Simulation summary

[GGA-PBEsol] ilmenite-type SnCaO3, at 3 GPa: lattice constant a = 5.472 Å, lattice constant c = 15.07 Å, density = 5.273 g/cm³, mean distance to the nearest neighbour = 2.090 Å; vs experimental value: SnCaO3 (R-3) at ambient pressure: a = 5.487, c = 15.287 Å (diffraction); SnCaO3 (perovskite type, Pnma) at ambient pressure: density 5.572 g/cm³ (X-ray cell volume)
[GGA-PBE] Sr4Pd4NiP5 [Cmcm]: lattice constant a = 4.115 Å, lattice constant b = 31.31 Å, lattice constant c = 8.757 Å
[PBE+D3(BJ)] monoclinic In6TeSSe4 [Cm, no. 8], -2.4% biaxial strain in the (001) plane: lattice constant a = 11.59 Å, lattice constant b = 4.054 Å, lattice constant c = 14.41 Å, density = 6.091 g/cm³, mean distance to the nearest neighbour = 2.672 Å, shortest distance from S to its first shell of neighbours = 2.576 Å
[PBE+U] tetragonal Cu9GdLi2 [P4/mbm, no. 127]: lattice constant a = 8.339 Å, lattice constant c = 4.939 Å
[GGA-PBE] trigonal Al10MoNi [P312, no. 149], -1% biaxial strain in the (0001) plane: lattice constant a = 4.827 Å, lattice constant c = 9.018 Å, density = 3.873 g/cm³, mean distance to the nearest neighbour = 2.755 Å, shortest distance from Ni to its first shell of neighbours = 2.743 Å, longest distance from Ni to its first shell of neighbours = 2.787 Å
[GGA-PBEsol] rhombohedral ordered InP0.75As0.25 [R3m, no. 160]: lattice constant a = 4.194 Å, lattice constant c = 41.10 Å, density = 4.990 g/cm³, mean distance to the nearest neighbour = 2.555 Å, shortest distance from In to its first shell of neighbours = 2.544 Å, longest distance from In to its first shell of neighbours = 2.630 Å
[GGA-PBEsol] rhombohedral V2O3 [R-3m, no. 166]: lattice constant a = 6.024 Å, lattice constant c = 8.698 Å, density = 2.732 g/cm³, mean distance to the nearest neighbour = 1.763 Å, shortest distance from V to its first shell of neighbours = 1.763 Å, longest distance from V to its first shell of neighbours = 1.763 Å; vs experimental value: V2O3 (R-3c): density 4.87 g/cm³ (293 K)
[r²SCAN] orthorhombic CuSr2O3 [Immm, no. 71], +0.75% uniaxial strain along [010]: lattice constant a = 3.510 Å, lattice constant b = 3.962 Å, lattice constant c = 12.60 Å, density = 5.434 g/cm³, mean distance to the nearest neighbour = 2.138 Å, shortest distance from Cu to its first shell of neighbours = 1.942 Å; vs experimental value: CuSr2O3 (Immm): a = 3.496 Å (X-ray powder diffraction, on the paper's own axes)
[GGA-PBE] orthorhombic NbTaO5 [Pmm2, no. 25], +1% biaxial strain in the (001) plane: lattice constant a = 3.888 Å, lattice constant b = 7.466 Å, lattice constant c = 6.204 Å, density = 6.526 g/cm³, mean distance to the nearest neighbour = 1.939 Å, shortest distance from O to its first shell of neighbours = 1.883 Å
[r²SCAN] MgCdZn2S4 [Amm2], +2.4% biaxial strain in the (010) plane: lattice constant a = 4.019 Å, lattice constant b = 7.702 Å, lattice constant c = 11.53 Å, density = 3.681 g/cm³, mean distance to the nearest neighbour = 2.401 Å, shortest distance from Cd to its first shell of neighbours = 2.537 Å
[GGA-PBE] cubic RbO4I [F-43m, no. 216]: lattice constant a = 8.548 Å, density = 2.939 g/cm³, shortest distance from Rb to its first shell of neighbours = 3.547 Å, longest distance from Rb to its first shell of neighbours = 3.547 Å; vs experimental value: RbO4I (tetragonal H0_4, I41/a): density 3.918 g/cm³
[DFT-LDA] hexagonal ordered ScGa0.5Al0.5O3 [P-6m2, no. 187]: lattice constant a = 3.230 Å, lattice constant c = 11.51 Å, density = 4.513 g/cm³, mean distance to the nearest neighbour = 1.922 Å, shortest distance from Al to its first shell of neighbours = 1.841 Å, longest distance from Al to its first shell of neighbours = 1.865 Å
[PBE+U] rhombohedral Mn4Ni3BaO12 [R-3, no. 148]: lattice constant a = 10.56 Å, lattice constant c = 6.573 Å
[GGA-PBEsol] rhombohedral Nb2Ti3CN4 [R3m, no. 160], -2% uniaxial strain along [0001]: lattice constant a = 3.037 Å, lattice constant c = 36.95 Å, density = 6.708 g/cm³, mean distance to the nearest neighbour = 2.133 Å, shortest distance from N to its first shell of neighbours = 2.097 Å, longest distance from N to its first shell of neighbours = 2.182 Å
[r²SCAN] Ag2CO3 [P21/m], -1.6% uniaxial strain along [010]: lattice constant a = 3.178 Å, lattice constant b = 9.504 Å, lattice constant c = 4.961 Å, density = 6.124 g/cm³, mean distance to the nearest neighbour = 1.597 Å, shortest distance from O to its first shell of neighbours = 1.286 Å; vs experimental value: Ag2CO3 (P21/m): a = 4.852, b = 9.553, c = 3.255 Å (diffraction structure refinement, on the paper's own axes); unstrained Ag2CO3 (monoclinic, P21/m): density 6.077 g/cm³ (293 K)
[PBE+D3(BJ)] trigonal ordered HfS0.5Se1.5 [P3m1, no. 156]: lattice constant a = 3.686 Å, lattice constant c = 12.00 Å, density = 7.360 g/cm³, mean distance to the nearest neighbour = 2.623 Å, shortest distance from Se to its first shell of neighbours = 2.660 Å, longest distance from Se to its first shell of neighbours = 2.675 Å